First-principles data

According to r²SCAN, SiGe [R3m] (-0.5% (0001) biaxial strain) (remark: without LO-TO splitting) has a top zone-centre optical mode of 475 cm^-1. Experiment gives Si0.5Ge0.5 (diamond-type random alloy, Fd-3m) a highest zone-centre phonon of 490 cm⁻¹ (film, 300 K, Raman scattering). According to PBEsol, thortveitite-type indium germanate (under uniaxial strain of +0.5% in the [001] direction) (remark: without LO-TO splitting) has a top zone-centre optical mode of 977 cm^-1. At the PBEsol level, InGaN2 [P-4m2] (remark: without LO-TO splitting) shows a top zone-centre optical mode of 607 cm^-1. According to PBEsol, AlPO4 (aluminum phosphate) [I-4] (remark: without LO-TO splitting) has a top zone-centre optical mode of 1090 cm^-1. According to PBEsol, Mg4GeSiO8 [F-43m] (remark: without LO-TO splitting) has a top zone-centre optical mode of 780 cm^-1. At the rVV10 level, AgNO2 (silver nitrite) [Imm2] (under uniaxial strain of -1.2% in the [100] direction) (remark: without LO-TO splitting) shows a top zone-centre optical mode of 1234 cm^-1. At the r²SCAN level, Cu2S (copper(I) sulfide) [P43212] (under uniaxial strain of +1% in the [110] direction) (remark: without LO-TO splitting) shows a top zone-centre optical mode of 323 cm^-1. According to Vashishta (force field), 4H-SiC [P63mc] (+0.8% uniaxial strain along [1-100]) (remark: without LO-TO splitting) has a top zone-centre optical mode of 1044 cm^-1. Experimentally, unstrained SiC (3C (zinc blende), F-43m) has a highest zone-centre phonon of 797.5 cm⁻¹ (292 K, FTIR reflectance). According to PET-OMAD-S (machine-learned potential), YSc3InN5 [Cm] (remark: without LO-TO splitting) has a top zone-centre optical mode of 614 cm^-1. At the PET-OMAD-S (machine-learned potential) level, ScNbSn4 [F222] (remark: without LO-TO splitting) shows a top zone-centre optical mode of 254 cm^-1. At the PBE+D3(BJ) level, Cs2Pb2Cl3I3 [P-4m2] (remark: without LO-TO splitting) shows a top zone-centre optical mode of 210 cm^-1. At the MACE-MPA-0 (machine-learned potential) level, InBPSb [Pmm2] (remark: without LO-TO splitting) shows a top zone-centre optical mode of 474 cm^-1. At the PBE level, ZnSe (zinc selenide) (+1% (001) biaxial strain) (remark: without LO-TO splitting) shows a top zone-centre optical mode of 193 cm^-1. Experimentally, unstrained ZnSe (zinc blende, F-43m) has a highest zone-centre phonon of 205 cm⁻¹ (powder, 300 K, Raman scattering). At the r²SCAN level, cubic barium fluoride (remark: without LO-TO splitting) shows a top zone-centre optical mode of 243 cm^-1. Measurements on it find a highest zone-centre phonon of 240.9 cm⁻¹ (fluorite, single crystal, 300 K, Raman spectroscopy). At the rVV10 level, VBN2 [P-6m2] (remark: not the ground state; without LO-TO splitting) shows a top zone-centre optical mode of 997 cm^-1. According to LDA, WZ indium arsenide (-3% (0001) biaxial strain) (remark: without LO-TO splitting) has a top zone-centre optical mode of 230 cm^-1. When InAs (P63mc) is measured, the highest zone-centre phonon is 217.2 cm⁻¹ (nanostructure, 78 K, Raman scattering).